Computed values

| compound | symmetry | case | functional | remark | result | observed |
|---|---|---|---|---|---|---|
| wurtzite indium mononitride | P6_3mc | - | WC | - | lowest zone-center optical phonon frequency (negative if imaginary) 83.74 cm⁻¹ | - |
| HfNb6C2N5 | Imm2 | - | LDA | doubtful: it includes the strain energy of another functional's geometry | enthalpy of formation -1.45 eV per atom | - |
| ZrW3CrN5 | R3m | - | MACE-MPA-0 (machine-learned potential) | - | enthalpy of formation -0.41 eV per atom | - |
| V3Co2 | C2/c | - | PBEsol | - | lowest zone-center optical phonon frequency (negative if imaginary) 13.57 cm⁻¹ | - |
| La2Au6Tl | P-3m1 | - | optB88-vdW | - | density of states within about 0.2 eV of the Fermi energy 0.465 states/eV per atom | - |
| NbCo | P2/m | - | r²SCAN | - | V/N 13.9 Å³ per atom | - |
| YSe (yttrium monoselenide) | Fm-3m | lattice fixed to that of YPo | PBEsol | - | density of states within about 0.2 eV of the Fermi energy 0.755 states/eV per atom; average band velocity magnitude at EF 6.142 10⁵ m/s | - |
| Si3O4 | P2_1/c | - | rVV10 | - | B0 78 GPa | - |
| Zn2SbFe3O8 | R-3m | - | r²SCAN | - | density of states within about 0.4 eV of the Fermi energy 0.268 states/eV per atom; DOS spin polarization near EF -98.82 %; GH 55.21 GPa; VRH-averaged elastic modulus E 149.1 GPa; elastic tensor component C11 230.2 GPa; elastic tensor component C12 141.9 GPa | - |
| Ti6Ga2P | P-62m | - | WC | - | density of states within about 0.2 eV of the Fermi energy 0.860 states/eV per atom | - |
| BiO2 (dibismuth tetroxide) | C2/c | (001) plane strained biaxially by +3%, remaining dimensions unchanged | evGW0@r2SCAN | - | calculated bandgap energy 2.17 eV | unstrained BiO2 (C2/c): band gap 2.0 eV (powder) |
| face-centered cubic aluminium | - | - | PBEsol | - | density of states within about 0.2 eV of the Fermi energy 0.409 states/eV per atom; average band velocity magnitude at EF 14.24 10⁵ m/s; GH 31.02 GPa; VRH-averaged elastic modulus E 82.75 GPa; energy difference ΔE with respect to the Pm-3n phase -78.68 meV per atom; Hill-averaged Poisson ratio 0.334 | shear modulus 25 GPa (approximate), Young's modulus 70 GPa (thin rod), Poisson's ratio 0.345 (isotropic) |
| YCo2In | Pmma | - | PBEsol | - | net magnetization 0.53 μB/atom | - |
| Fe5Co2Pd | R3m | - | HISS | - | density of states within about 0.2 eV of the Fermi energy 0.308 states/eV per atom; DOS spin polarization near EF -34.21 %; largest local spin magnetic moment μ_spin 3.338 μ_B | - |
| CrMn3Ni2 | Amm2 | biaxially strained by +1.6% in the (001) plane | MEAM (force field) | - | E(ε) − E(0) 3.954 meV per atom; average in-plane normal stress (+ tensile, − compressive) 3.244 GPa | - |
| FeB2 (iron diboride) | P6/mmm | - | WC | - | density of states within about 0.4 eV of the Fermi energy 0.707 states/eV per atom; DOS spin polarization near EF -46.78 %; largest local spin magnetic moment μ_spin 0.634 μ_B; magnetocrystalline anisotropy energy E_MCA (positive favors an easy axis) 0.014 meV per atom; magneto-crystalline anisotropy energy (MAE) per volume (positive values favour an easy axis) 0.318 MJ/m³; orbital magnetic moment of the most magnetic element 0.028 μ_B | - |
| face-centered cubic gold | - | (111) plane strained biaxially by +1.5%, remaining dimensions unchanged | r²SCAN | - | k at 193 nm 1.340 | - |
| CoPtNiSi3 | Pmm2 | -2.4% [100] uniaxial strain | HSE06 | - | calculated bandgap energy 0.00 eV | - |
| Co3PdNi4 | Pmm2 | - | PBEsol | - | unit-cell parameter a 2.507 angstrom; b-axis length 3.475 angstrom; lattice parameter c 10.10 angstrom; volumetric mass density 9.782 g/cm³; ⟨dNN⟩ 2.429 angstrom | - |
| ordered In0.6Al0.4P | R3m | biaxially strained by -2% in the (11-20) plane | GFN1-xTB (tight binding) | - | E(ε) − E(0) 7.348 meV per atom; average in-plane normal stress (+ tensile, − compressive) -2.430 GPa | - |
| BeCu2GeS4 | I-4 | - | rev-vdW-DF2 | - | E_onset (α = 10 μm⁻¹) 1.613 eV; 589 nm reflectivity 26.52 %; n(589 nm) 2.679; k at 589 nm 1.024; n(193 nm) 2.550; k at 193 nm 1.631 | - |
| C20H16Br2 | P-1 | biaxially strained by -1.6% in the (001) plane | DSH | - | calculated min. direct gap 5.686 eV | - |
| FeRh2In | Pm-3m | - | PBEsol | - | V/N 14.6 Å³ per atom | - |
| In4Ga2P3As3 | P-4m2 | - | r²SCAN | - | unit-cell parameter a 4.134 angstrom; lattice parameter c 17.64 angstrom; volumetric mass density 5.047 g/cm³; ⟨dNN⟩ 2.514 angstrom | - |
| NaCl-type mercury oxide | - | starting from the I4/mmm structure | HSE06 | - | calculated bandgap energy 0.00 eV | HgO (montroydite, Pnma): band gap 1.9 eV |
| CsRbMgI4 | Cmcm | - | TASK | doubtful | directional harmonic mean hole mass ⟨1/mh*⟩⁻¹ 2.007 m0 | - |
| Sr3Ta2TiO9 | P-3m1 | - | MACE-MPA-0 (machine-learned potential) | - | enthalpy of formation -3.14 eV per atom | - |
| SbSeBr (antimony selenide bromide) | P3m1 | - | HSEsol | - | E_onset (α = 10 μm⁻¹) 2.142 eV; 589 nm reflectivity 34.47 %; n(589 nm) 3.786; k at 589 nm 0.451; n(193 nm) 0.798; k at 193 nm 1.909 | - |
| La2Sc4As2S | Cm | biaxially strained by -2.4% in the (001) plane | r²SCAN | - | unit-cell parameter a 12.13 angstrom; b-axis length 3.776 angstrom; lattice parameter c 9.279 angstrom; volumetric mass density 5.006 g/cm³; ⟨dNN⟩ 2.703 angstrom; shortest center-to-vertex distance in the Sc coordination polyhedron 2.531 angstrom | - |
| In4Se3S | P3m1 | - | PET-OMat-S+D3(BJ) (machine-learned potential) | - | enthalpy of formation -0.51 eV per atom | - |
| MgZnMo2O8 | P2 | - | HSE06@PBE | - | calculated bandgap energy 4.21 eV | - |
| C4Cl3CoO4Ge | R3 | at 2 GPa | rVV10 | doubtful | directional harmonic mean hole mass ⟨1/mh*⟩⁻¹ 5.634 m0 | - |